DFT results

* KMnF6 (space group C2/m): r²SCAN+U mean atomic volume 13.8 Å3/atom
* KNbO3 (potassium niobate) (space group Amm2): r²SCAN+rVV10 mean atomic volume 12.9 Å3/atom; vs expt.: volume 12.94 Å³/atom (diffraction)
* Li2Ba2WO6 (space group R-3m): HSE06 mean atomic volume 13.4 Å3/atom
* V9Si6N2 (space group P312), no spin: r²SCAN mean atomic volume 12.1 Å3/atom
* BaCo2Se2 (space group I4/mmm): r²SCAN mean atomic volume 20.6 Å3/atom
* KCuAsO4 (space group I-4): HSE06 mean atomic volume 15.5 Å3/atom
* ScSbTe (space group P4/nmm), no spin: r²SCAN mean atomic volume 25.6 Å3/atom
* PbGeF6 (space group R-3m): r²SCAN mean atomic volume 12.8 Å3/atom